Computed values

LiTlMn₄O₁₀ (lithium thallium manganese oxide) (Pm) by PBE+U → lattice constant a 4.895 Å, lattice constant b 3.616 Å, lattice constant c 11.52 Å, β of the conventional cell 91.60 °
NaAgCl₂ (sodium silver chloride) (P3m1) by DFT (r2SCAN) → volume 21.6 Å³/atom
cubic Laves phase lanthanum dialuminide by DFT-PBEsol → density of states within about 0.2 eV of the Fermi level 0.629 states/eV per atom
SnSiO₄ (P2) by SevenNet-l3i5+D3(BJ) (machine-learned potential) → volume 14.8 Å³/atom
InAlPAs (Pmm2) by PBE0@PBE → theoretical smallest direct gap 2.420 eV
GeBiSbS₄ (R3m) by optB88-vdW → theoretical band gap 0.00 eV
zinc-blende indium monoarsenide, +1.5% strain along the [111] axis, no transverse cell relaxation by DFT-PBE → mean distance to the nearest neighbour 2.690 Å, shortest distance from As to its first shell of neighbours 2.690 Å, longest distance from As to its first shell of neighbours 2.704 Å
SrCu₂As₂ (strontium copper arsenide) (P3̄m1), (0001) in-plane biaxial strain of +1.2% by DFT (r2SCAN) → strain normal to the (0001) plane -1.306 %
InAl2Sb2As (Imm2) by DFT-PBE → theoretical smallest direct gap 0.565 eV
Pb₂TaSnO₆ (lead tantalum tin oxide) (P4/mmm) by MACE-MPA-0 (machine-learned potential) (remark: without LO-TO splitting) → highest zone-center phonon 548 cm-1
SnGeS₄ (I4̄) by DFT (LDA) (remark: doubtful: it relaxed to a cell whose proportions differ from the given one's by over 8%) → volume 23.8 Å³/atom
tetragonal perovskite potassium metaniobate, uniaxial strain ε = +2.4% along [100] by hybrid DFT (HSE06) → theoretical smallest direct gap 3.651 eV
InGaAl₂Se₆ (indium gallium aluminum selenide) (Cm) by DFT-PBE → formation energy -0.63 eV/atom
TlI (Fm-3m) by DFT-PBEsol → mean electronic relative permittivity 6.630, long-wavelength refractive index (mean over directions) 2.575, birefringence (extraordinary less ordinary index) 0.000 [measured: TlI (Cmcm): electronic permittivity 7.7 (square of refractive index, labelled sodium D line); TlI (β): refractive index 2.78 (at 750 nm)]
CdHgTe2 (P3m1), at 1 GPa by Stillinger-Weber (force field) (remark: without LO-TO splitting) → highest zone-center phonon 202 cm-1
PbCdI₄ (lead cadmium iodide) (P3m1), (0001) in-plane biaxial strain of +2.4% by PET-OMAD-S+D3(BJ) (machine-learned potential) → lowest optical phonon at the zone centre (negative if imaginary) 20.87 cm⁻¹
alpha-stannous sulfide (Pnma) by PBE+rVV10L → theoretical smallest direct gap 1.016 eV [measured: smallest direct gap 1.3 eV (alpha-SnS, orthorhombic Pnma, single crystal, 300 K, spectroscopic ellipsometry)]
SnGeS₂Se₂ (Pm), +2.4% strain along the [001] axis, no transverse cell relaxation by B3LYP → theoretical band gap 1.32 eV
GeFeH₂ (Cmmm) by DFT-PBEsol → density of states within about 0.4 eV of the Fermi level 0.546 states/eV per atom, largest spin moment on one atom 1.853 μB
Ba2ZrNbO6 (P4/mmm) by AM05 → density of states within about 0.2 eV of the Fermi level 0.226 states/eV per atom
InGa₂As₃ (indium gallium arsenide) (P6₃mc) by DFT-PBE → shear modulus (Hill average) 31.74 GPa, Young's modulus (Hill average) 79.84 GPa, elastic constant C11 98.50 GPa, elastic constant C12 36.73 GPa, elastic constant C13 25.10 GPa, elastic constant C33 123.7 GPa
ReSSe, sheet by DFT (r2SCAN) → theoretical band gap 0.00 eV
In2Sb2Se3Te3 (Cm) by PBE+D3(BJ) → volume 28.4 Å³/atom
CoNiGeSi (P21), +2% uniaxial strain along [010] by DFT-PBEsol → volume 11.6 Å³/atom
Hf₂TiNbN₄ (hafnium titanium niobium nitride) (Pmmm), (100) in-plane biaxial strain of -1% by DFT-PBEsol → longest distance from N to its first shell of neighbours 2.249 Å, strain normal to the (100) plane 0.800 %
wurtzite CdSe (P63mc) by DFT-PBE → shear modulus (Hill average) 14.91 GPa, Young's modulus (Hill average) 40.32 GPa, elastic constant C11 66.56 GPa, elastic constant C12 37.94 GPa, elastic constant C13 31.18 GPa [measured: shear modulus 15.3 GPa, Young's modulus 50 GPa, C11 74 GPa (single crystal, 298 K), C12 46.09 GPa (single crystal, 298 K), C13 39.3 GPa (single crystal, 298 K)]
wurtzite AlSb (P63mc) by GW (G0W0 from PBE) → theoretical band gap 1.44 eV [measured: AlSb (phase not stated): band gap 1.6 eV (indirect, conduction minimum at X)]
Al₄P₃As (Pm), (100) in-plane biaxial strain of -1.5% by DFT-PBEsol → lattice constant a 9.613 Å, lattice constant b 3.847 Å, lattice constant c 9.421 Å, density 2.773 g/cm³, mean distance to the nearest neighbour 2.360 Å, shortest distance from Al to its first shell of neighbours 2.343 Å
intermetallic Co₂PtNi₂ (R3̄m), +1.6% biaxial (0001) strain at constant perpendicular cell length by DFT-PBE → theoretical band gap 0.00 eV
manganese gallium nitride (Pm3̄m), ferromagnetic order by DFT-PBEsol → formation energy -0.43 eV/atom
niobium tetratelluride (P4/mcc) by PET-OMAD-S (machine-learned potential) → shear modulus (Hill average) 28.66 GPa, Young's modulus (Hill average) 67.97 GPa, elastic constant C11 95.37 GPa, elastic constant C12 0.98 GPa, elastic constant C13 13.63 GPa, elastic constant C33 77.53 GPa
H₄AsF (P6₃mc) by DFT-PBEsol (remark: doubtful) → volume 25.0 Å³/atom